Calculated properties

[GGA-PBE] ordered Hf0.5Zr0.5O2 (#113), (001) facet, 19.3 Å thick film: electron affinity χ = 2.03 eV
[HSE06+D3(BJ)] LaY3O6 (P3m1), (11-20) surface, 3.7 Å film: electron affinity χ = 1.33 eV
[GGA-PBEsol] ZnSiAsSb, (11-20) film, about 8 Å thick (on the ordered crystal's own axes), with Bi for the outermost As: electron affinity χ = 4.30 eV
[r²SCAN] BiCaS2F, atomically thin sheet: electron affinity χ = 4.07 eV
[GGA-PBE] BiSbSeTe2, neutral Se-site vacancy (V_{Se}) in a sheet, calculated in a cell of 35 atoms: electron affinity χ = 4.09 eV
[HSE06@PBE] B1 strontium selenide, (110) facet, 15.4 Å thick film: electron affinity χ = 1.96 eV; vs observed: SrSe (Fm-3m): electron affinity = 1.77 eV (temperature dependence of conductivity and thermionic emission)
[rev-vdW-DF2] CuCaP (#194), (11-20) facet, 6.1 Å thick film: electron affinity χ = 3.90 eV
[r²SCAN] ordered In0.75Ga0.25N (#8), (010) facet, 8.7 Å thick film: electron affinity χ = 4.82 eV
[HSE06@PBE] Sn2Ge3S2Te3 (#8), (010) facet, 4.1 Å thick film: electron affinity χ = 3.56 eV
[HSE] GeSe2, sheet: electron affinity χ = 4.07 eV
[DFT-LDA] M'-yttrium tantalate, (010) facet, 11.1 Å thick film: electron affinity χ = 3.71 eV
[GGA-PBEsol] ordered Sc0.5Ga0.5N (#156), (11-20) facet, 6.7 Å thick film: electron affinity χ = 2.48 eV
[r²SCAN+D3(BJ)] PbSnO2 (P4/nmm), sheet, 5 layers (remark: doubtful): electron affinity χ = 2.49 eV
[GGA-PBE] wurtzite InP (P63mc), (11-20) surface, 6.3 Å film: electron affinity χ = 4.18 eV; vs observed: InP (zincblende, F-43m): electron affinity = 4.38 eV
[GGA-PBE] antifluorite lithium sulphide, (111) facet, 6.6 Å thick film: electron affinity χ = 1.20 eV
[HSE06@PBE] Ca2SbBr (#187), (11-20) facet, 5.3 Å thick film: electron affinity χ = 2.46 eV
[PBEsol+D3] Bi2Sb2SeTe2S3, Si replacing Sb (Si_{Sb}) (3-fold site) in a sheet, 25% Si doping: electron affinity χ = 4.83 eV
[DFT-LDA] AuAsP2Se7 (C2), sheet, 1 layer (remark: doubtful): electron affinity χ = 4.58 eV
[DFT-LDA] ordered Cd0.5Mg0.5Cl2, atomically thin sheet: electron affinity χ = 4.37 eV
[HSE06@PBE] wurtzite cadmium telluride (#186), (10-10) facet, 11.9 Å thick film: electron affinity χ = 3.70 eV; vs observed: CdTe (F-43m): electron affinity = 4.28 eV (p-type)
[GGA-PBE] tetragonal zirconium dioxide, (100) facet, 9.0 Å thick film: electron affinity χ = 1.99 eV; vs observed: ZrO2 (phase not stated): electron affinity = 2.5 eV
[GGA-PBEsol] beta-tin(IV) nitride (#176), (0001) facet, 3.4 Å thick film: electron affinity χ = 4.88 eV
[r²SCAN] PbZrS2F2 (P4mm), sheet, 1 layer (remark: doubtful): electron affinity χ = 4.84 eV
[HSE06@PBE] ZnGeBr6 (#146), atomically thin sheet, 1-layer slab: electron affinity χ = 5.27 eV
[PBEsol+D3(BJ)] copper iodide (#129), atomically thin sheet, 1-layer slab: electron affinity χ = 2.66 eV; vs observed: CuI (F-43m): electron affinity = 2.1 eV
[AM05] α-Ga2O3 (R-3c), (0001) surface, 9.0 Å film: electron affinity χ = 3.93 eV; vs observed: Ga2O3 (β): electron affinity = 4 eV (bulk)
[GGA-PBEsol] ordered Si0.5Ge0.5 (#119), (100) facet, slab thickness 5.9 Å, H-passivated: electron affinity χ = 3.34 eV
[r²SCAN] Ti2Pt2GeSi (R3m), (11-20) surface, 4.2 Å film: electron affinity χ = 4.13 eV
[GGA-PBEsol] zinc-blende indium(III) nitride, (110) facet, 5.3 Å thick film: electron affinity χ = 4.60 eV; vs observed: InN (P63mc): electron affinity = 5.7 eV
[rVV10] Zr2HfS6 (#164), (10-10) facet, 8.1 Å thick film: electron affinity χ = 5.26 eV
[GGA-PBEsol] Sn3Cd2O8 (#12), (100) facet, 10.6 Å thick film: electron affinity χ = 4.68 eV
[GGA-PBEsol] Li4C2PN3 (#38), (110) facet, 4.0 Å thick film: electron affinity χ = 1.58 eV